Simulation summary

| compound | symmetry | case | method | remark | result | experiment |
|---|---|---|---|---|---|---|
| C5H5NO3S | #14 | - | r2SCAN+D3(BJ) | - | a-axis length 5.229 Å; c 7.746 Å; calculated density 1.853 g/cm3; avg. NN distance rNN 1.196 Å; cell angle beta (conventional cell) 112.2 °; shortest C–X distance (X in the first shell) 1.078 Å | a = 5.428 Å (single crystal, 298 K, single-crystal X-ray diffraction, on the paper's own axes) |
| In2AlBN4 | #187 | - | GGA-PBEsol | - | computed VBM–CBM gap 0.00 eV | - |
| Sr2CrTaO6 (strontium chromium tantalum oxide) | #124 | - | r2SCANh | not the ground state | computed VBM–CBM gap 2.66 eV | - |
| Cd4HfGeO8 | #12 | lattice fixed to that of Zn4HfGeO8 | r²SCAN | - | avg. NN distance rNN 1.936 Å; mean first-shell distance at the Cd site 2.108 Å | - |
| MgTi2B6 | P6/mmm | - | LDA | - | heat of formation -0.77 eV/atom | - |
| CsAgC2 (cesium silver carbide) | #131 | - | r²SCAN | - | computed VBM–CBM gap 2.66 eV | - |
| FePd3 | I4/mmm | - | MACE-MPA-0 (machine-learned potential) | - | incompressibility 170 GPa | FePd3 (atomically ordered cubic (Cu3Au type), Pm-3m): bulk modulus = 188 GPa (single crystal, high-pressure single-crystal neutron diffraction) |
| FeAlSi2 | Cmcm | - | GGA-PBEsol | - | D(E) averaged from about 0.2 eV below to about 0.2 eV above EF 0.369 states/eV per atom | - |
| SrTiPb2O6 (strontium titanium lead oxide) | #99 | - | GGA-PBEsol | - | heat of formation -2.09 eV/atom | - |
| IrSn | Pm-3m | - | r²SCAN | - | D(E) averaged from about 0.2 eV below to about 0.2 eV above EF 1.008 states/eV per atom; ⟨vF⟩ 4.164 10⁵ m/s; energy difference ΔE with respect to the P63/mmc phase 400.1 meV/atom | - |
| carbon diselenide | #136 | at a pressure of 6 GPa | rVV10 | - | volume per atom 21.6 A^3/atom | - |
| LaFCl2 | #194 | under biaxial strain of +1.6% in the (0001) plane | HSE12s | - | computed VBM–CBM gap 6.08 eV | - |